Simulation summary

Q: What does MS2 give for YCl<sub>3</sub> (C2/m, No. 12)?
A: The formation energy from the elements is -2.46 eV/atom.
When it is measured, the formation enthalpy is -234.8 kcal/mol, or -2.545 eV/atom (298 K, solution calorimetry).

Q: What does vdW-DF3-opt2 give for hemimorphite (Zn<sub>4</sub>Si<sub>2</sub>O<sub>7</sub>(OH)<sub>2</sub>·H<sub>2</sub>O)?
A: The V/N is 11.6 Å³/atom.
Experimentally, Zn4Si2O7(OH)2·H2O (Imm2) has a volume of 11.46 Å³/atom (70 K, diffraction).